First-principles data

[PET-OMAD-S (machine-learned potential)] cubic lithium sulphide, uniaxial strain ε = -2% along [111]: κ_l,avg (300 K) = 12.59 W/(m K), κ_ph(300 K) perpendicular to the c axis = 12.11 W/(m K), κ_L along the c axis at 300 K = 13.54 W/(m K), average κ_L at 300 K (isotopically pure) = 13.07 W/(m K)
[PET-OMAD-S (machine-learned potential)] vacancy-ordered double perovskite cesium hexachlorostannate(IV) [Fm-3m], at a pressure of 1.5 GPa: κ_l,avg (300 K) = 0.721 W/(m K), average κ_L at 300 K (isotopically pure) = 0.724 W/(m K)
[PET-MAD-S 1.6 (machine-learned potential)] rutile-type silicon dioxide, at a pressure of 2.5 GPa: κ_l,avg (300 K) = 80.67 W/(m K), κ_ph(300 K) perpendicular to the c axis = 64.59 W/(m K), κ_L along the c axis at 300 K = 112.8 W/(m K), average κ_L at 300 K (isotopically pure) = 82.44 W/(m K) [lab value: SiO2 (P42/mnm) at ambient pressure: thermal conductivity 80 W/(m K) (single crystal, 295 K, time-domain thermoreflectance)]
[PET-OMAD-S+D3(BJ) (machine-learned potential)] zinc-blende CdTe [F-43m]: κ_l,avg (300 K) = 6.076 W/(m K), average κ_L at 300 K (isotopically pure) = 6.227 W/(m K) [lab value: thermal conductivity 7.5 W/(m K) (300 K)]
[PET-MAD-S 1.6 (machine-learned potential)] Al2PSb [P3m1]: κ_l,avg (300 K) = 31.28 W/(m K), κ_ph(300 K) perpendicular to the c axis = 34.68 W/(m K), κ_L along the c axis at 300 K = 24.47 W/(m K), average κ_L at 300 K (isotopically pure) = 31.85 W/(m K)
[PBEsol] Be4Te3Se [P-43m]: κ_l,avg (300 K) = 47.11 W/(m K), average κ_L at 300 K (isotopically pure) = 70.78 W/(m K)
[PET-OMat-S (machine-learned potential)] Al2AsSb [P-4m2], uniaxial strain ε = +1.2% along [001]: κ_l,avg (300 K) = 37.34 W/(m K), κ_ph(300 K) perpendicular to the c axis = 39.11 W/(m K), κ_L along the c axis at 300 K = 33.80 W/(m K), average κ_L at 300 K (isotopically pure) = 37.99 W/(m K)
[PET-OMat-S (machine-learned potential)] strontium zinc nitride (Sr2ZnN2) [I4/mmm]: κ_l,avg (300 K) = 4.886 W/(m K), κ_ph(300 K) perpendicular to the c axis = 4.290 W/(m K), κ_L along the c axis at 300 K = 6.079 W/(m K), average κ_L at 300 K (isotopically pure) = 4.981 W/(m K)
[PBEsol] cubic zinc(II) sulfide: κ_l,avg (300 K) = 41.88 W/(m K), average κ_L at 300 K (isotopically pure) = 48.41 W/(m K) [lab value: thermal conductivity 26.4 W/(m K) (zincblende, 273 K, mineral)]
[PET-MAD-S 1.6+D3(BJ) (machine-learned potential)] cadmium zinc sulfide (CdZnS2) [P-4m2], at a pressure of 0.5 GPa: κ_l,avg (300 K) = 13.05 W/(m K), κ_ph(300 K) perpendicular to the c axis = 14.05 W/(m K), κ_L along the c axis at 300 K = 11.05 W/(m K), average κ_L at 300 K (isotopically pure) = 13.95 W/(m K)
[PBEsol] sodium lithium sulfide (NaLi5S3) [Imm2] (remark: doubtful): κ_l,avg (300 K) = 2.670 W/(m K), average κ_L at 300 K (isotopically pure) = 2.681 W/(m K)
[PET-OMat-S (machine-learned potential)] Ruddlesden-Popper Ba2SnO4 [I4/mmm], -0.8% uniaxial strain along [001]: κ_l,avg (300 K) = 4.045 W/(m K), κ_ph(300 K) perpendicular to the c axis = 4.575 W/(m K), κ_L along the c axis at 300 K = 2.983 W/(m K), average κ_L at 300 K (isotopically pure) = 4.058 W/(m K)